DFT results

With HSEsol, we obtain for zinc-blende PbTe a computed least direct gap of 1.54 eV and a density of 5.95 g/cm³. As measured, PbTe (Fm-3m) has a density of 8.16 g/cm³ (given as specific gravity). As measured, PbTe (rocksalt, Fm-3m) has a smallest direct gap of 0.32 eV (300 K).
Calculations on LaGaSe2 in R-3m, #166 with DFT-HSE06 yield a computed least direct gap of 2.12 eV and a computed band gap with spin-orbit coupling of 1.39 eV.
With DFT-HSE06, we obtain for Ag2MgGeTe4 in I-4, #82 a computed least direct gap of 1.08 eV and a computed band gap with spin-orbit coupling of 0.86 eV.
With DFT-HSE06, we obtain for C40 WSi2 a computed least direct gap of 1.14 eV and a computed band gap with spin-orbit coupling of 0.40 eV. In experiments on WSi2 (hexagonal, P6222), the band gap is 0.4 eV (film, from temperature dependence of resistivity, resistivity versus temperature).
With DFT-HSE06, we obtain for CaAl2O4 in Pna21 a computed least direct gap of 6.24 eV.
Calculations on CuHg2GaS4 in I-42m, #121 with DFT-HSE06 yield a computed least direct gap of 1.06 eV and a computed band gap with spin-orbit coupling of 1.05 eV.
Calculations on rutile HfO2 (spin polarisation off) with DFT-r2SCAN yield a computed least direct gap of 4.53 eV. Measurements on HfO2 (monoclinic, P21/c) find a smallest direct gap of 5.61 eV (powder, 300 K, diffuse reflectance).
With DFT-HSE06, we obtain for Cs2AgHg2Br8 in C2/m a computed least direct gap of 1.27 eV.
With DFT-HSE06, we obtain for Mg2CdZn2Te5 in I-4m2 a computed least direct gap of 2.33 eV.
With DFT-HSE06, we obtain for Sn2Te2Se in Pnma, #62 a computed least direct gap of 0.34 eV.
With DFT-HSE06, we obtain for InSbS in C2/m, #12 a computed least direct gap of 1.89 eV and a computed band gap with spin-orbit coupling of 1.34 eV.
Calculations on Pb2SiO6 in C2/c, #15 with DFT-HSE06 yield a computed least direct gap of 1.54 eV.
Calculations on In2SnSe4 in Cc with DFT-HSE06 yield a computed least direct gap of 1.95 eV and a computed band gap with spin-orbit coupling of 1.84 eV.
With DFT-HSE06, we obtain for BaSnCl2F2 in P4mm a computed least direct gap of 4.61 eV, a computed band gap with spin-orbit coupling of 3.94 eV, a density of 4.65 g/cm³ and an energy above competing phases of 54 meV/atom.
With DFT-HSE06, we obtain for HfGeO4 in I41/amd a computed least direct gap of 6.26 eV.
With DFT-HSE06, we obtain for Li2W2O7 in P-1, #2 a computed least direct gap of 5.20 eV and a computed band gap with spin-orbit coupling of 5.11 eV. Experiment gives it an optical gap of 4.03 eV (powder, absorption onset in UV-Vis diffuse reflectance) and a band gap of 4.03 eV (powder, UV-Vis diffuse reflectance).
With HSE06+D3, we obtain for chalcopyrite-type LiPN2 a computed least direct gap of 5.97 eV, a density of 3.07 g/cm³ and an energy above competing phases of -227 meV/atom.
Calculations on Ba3SnO4 in P21/c with DFT-HSE06 yield a computed least direct gap of 3.55 eV and a computed band gap with spin-orbit coupling of 3.44 eV.
With DFT-HSE06, we obtain for Be2GeSiP4 in I-4 a computed least direct gap of 1.91 eV, a density of 2.97 g/cm³ and an energy above competing phases of 1 meV/atom.
With DFT-HSE06, we obtain for CsCOF3 in P2_1/c, #14 a computed least direct gap of 8.33 eV.
Calculations on BeSiAsP in Cc, #9 with DFT-r2SCAN yield a computed least direct gap of 1.35 eV.
Calculations on Cs4OsO4 in C2/m with DFT-r2SCAN yield a computed least direct gap of 0.97 eV.
Calculations on Ba6ZrO8 in Fm-3m, #225 with DFT-HSE06 yield a computed least direct gap of 4.00 eV, a density of 5.58 g/cm³ and an energy above competing phases of 44 meV/atom.
Calculations on CdIn4As4Se in R3m, #160 with DFT-HSE06 yield a computed least direct gap of 0.37 eV.
With DFT-HSE06, we obtain for ZrGeTe3 in Pnma a computed least direct gap of 0.43 eV and a computed band gap with spin-orbit coupling of 0.28 eV.
Calculations on Ga4V2O9 in C2/m with r2SCAN+U yield a computed least direct gap of 1.68 eV.
With DFT-HSE06, we obtain for TcSi23O48 in P1, #1 a computed least direct gap of 2.85 eV.
With DFT-HSE06, we obtain for LaBiO4 in P21/c a computed least direct gap of 3.08 eV.
Calculations on CuGaSnSe4 in I-4, #82 with DFT-HSE06 yield a computed least direct gap of 1.41 eV and a computed band gap with spin-orbit coupling of 1.31 eV. Measurements on CuGaSnSe4 (tetragonal) find a band gap of 1.42 eV.
Calculations on Mg4Sb2O9 in P-1, #2 with DFT-HSE06 yield a computed least direct gap of 4.31 eV and a computed band gap with spin-orbit coupling of 4.21 eV.
With DFT-HSE06, we obtain for RbInO in C2/m, #12 a computed least direct gap of 1.75 eV and a computed band gap with spin-orbit coupling of 1.17 eV.
With DFT-HSE06, we obtain for alpha-MgSO4 a computed least direct gap of 7.93 eV.